Simulation summary

PBEsol predicts that Ru6Ge2Si (P-6, No. 174) (+1% isotropic strain within the (0001) plane) has a density of states within about 0.2 eV of the Fermi level of 0.817 states/eV per atom, an energy relative to the unstrained cell of 3.468 meV/atom and a mean in-plane stress, positive in tension of 3.927 GPa.

r2SCAN predicts that CuO (P63mc) has a density of states within about 0.2 eV of the Fermi level of 1.108 states/eV per atom, a mean Fermi velocity of 2.334 10⁵ m/s, a shear modulus (Hill average) of 20.66 GPa, a Young's modulus (Hill average) of 59.30 GPa, an elastic constant C11 of 163.4 GPa and an elastic constant C12 of 131.3 GPa. When CuO (C2/c) is measured, the shear modulus is 47 GPa (polycrystal, measured elastic data extrapolated to full density) and the Young's modulus is 125 GPa (polycrystal, measured elastic data extrapolated to full density).

PBE gives Ni3Ag3GaBi (Pmm2, No. 25) (at 2.5 GPa) a density of states within about 0.2 eV of the Fermi level of 0.565 states/eV per atom.

WC gives FeCoPt (P3m1, No. 156) a density of states within about 0.2 eV of the Fermi level of 1.182 states/eV per atom, a mean Fermi velocity of 2.737 10⁵ m/s, a spin polarisation near the Fermi level of -62.65 % and a largest spin moment on one atom of 2.704 μB.

PBEsol predicts that zinc-blende WN has a density of states within about 0.2 eV of the Fermi level of 0.902 states/eV per atom, a mean Fermi velocity of 4.898 10⁵ m/s and an energy relative to the WC type structure of 360.8 meV/atom.

PBE+D3(BJ) predicts that CuHgI4 (P-4m2) has a density of states within about 0.2 eV of the Fermi level of 0.746 states/eV per atom.

r2SCAN gives Sr2Pd2In (C2/c, No. 15) (uniaxially strained by +1.6% along [001], zero transverse strain) a density of states within about 0.2 eV of the Fermi level of 0.388 states/eV per atom.

PBE predicts that Ba2TiNbO6 (P4/mmm) (at 10 GPa) has a density of states within about 0.2 eV of the Fermi level of 0.187 states/eV per atom.

rev-vdW-DF2 predicts that PtWS4 (P2/m, No. 10) has a density of states within about 0.2 eV of the Fermi level of 0.475 states/eV per atom.

r2SCAN+rVV10 gives RuCuAl4 (Cmmm, No. 65) (+2% isotropic strain within the (100) plane) a density of states within about 0.2 eV of the Fermi level of 0.273 states/eV per atom.

rev-vdW-DF2 gives TaMoS3Se (P3m1) (+2% uniaxial strain along [1-100]) a density of states within about 0.2 eV of the Fermi level of 0.427 states/eV per atom, an energy relative to the unstrained cell of 3.897 meV/atom and a uniaxial stress, positive in tension of 3.349 GPa.

PBEsol gives Nb2Mo2CN3 (P3m1, No. 156) a density of states within about 0.2 eV of the Fermi level of 0.257 states/eV per atom.